crystal	space group	system	theory	remark	result	expt.
monoclinic germanium	C2/m, #12	-	PET-OMat-S (machine-learned potential)	-	lowest ω_opt(Γ) (< 0 if imaginary) 57.22 1/cm	-
rhombohedral aluminium antimonide	R3̄m, #166	pressurized to 6 GPa	r²SCAN	-	volume per atom 21 Å^3/atom	AlSb (F-43m) at ambient pressure: volume = 28.86 Å³/atom (diffraction)
α-molybdenum diboride	-	biaxial ε_∥ = +3%, (112̄0) plane	PBEsol+DMFT	-	largest long-lived d-shell local moment in the paramagnetic state 0.172 Bohr magnetons; largest instantaneous d-shell moment m_inst 1.756 Bohr magnetons; mass enhancement m*/m 1.151	-
tetragonal scandium zirconium titanium silicide ScZr₄TiSi₄	P4/m, #83	-	GGA-PBEsol	-	lowest ω_opt(Γ) (< 0 if imaginary) 128.6 1/cm	-
tetragonal intermetallic TiPd	P4/nmm, #129	using the TiAg cell parameters	PET-MAD-S 1.6 (machine-learned potential)	-	elastic stiffness coefficient c44 36.05 GPa; isotropic Poisson ratio (VRH) 0.325; polycrystalline longitudinal elastic wave velocity v_l 3.990 km/s; isotropic aggregate V_S 2.032 km/s; Debye temperature (elastic) 262.5 K	-
triclinic ordered FeCoSi₀.₂₅Ge₀.₇₅	P1̄, #2	-	HSE12s	doubtful: the cells may be in different spin or electronic states, so their differences needn't come from the stated change	average DOS within approximately ±0.4 eV of the Fermi level 0.232 states/eV per atom; spin polarisation of the electronic states near the Fermi level -11.41 %	-
NbAs	Pnma	-	MGGAC	-	optical reflectance for 589 nm light 47.59 %; index of refraction at 589 nm 3.611; k at 589 nm 2.510; index of refraction at 193 nm 2.266; k at 193 nm 2.333	-
rhombohedral ordered Hg₀.₄Zn₀.₆Se	R3m, #160	-	SCAN+rVV10	-	calculated VBM–CBM gap 0.0 eV	-
hexagonal C1 Sc1 Te1 Y1	P6₃mc, #186	-	r2SCAN+rVV10+SOC	-	average DOS within approximately ±0.2 eV of the Fermi level 0.172 states/eV per atom	-
tetragonal barium yttrium cobalt oxide BaYCo₂O₅	P4/mmm, #123	moments aligned ferromagnetically	GGA-PBEsol	-	calculated VBM–CBM gap 0.0 eV	-
tetragonal intermetallic Rh₂CoAl₄	P4/mmm, #123	-	WC	-	average DOS within approximately ±0.2 eV of the Fermi level 0.481 states/eV per atom	-
tetragonal Ba2 Ge1 Hf1 O6	P4/mmm, #123	-	HSE	-	strong-absorption onset (α = 10 μm⁻¹) 5.917 eV; optical reflectance for 589 nm light 11.26 %; index of refraction at 589 nm 2.010; k at 589 nm 0.000; index of refraction at 193 nm 2.514; k at 193 nm 0.308	-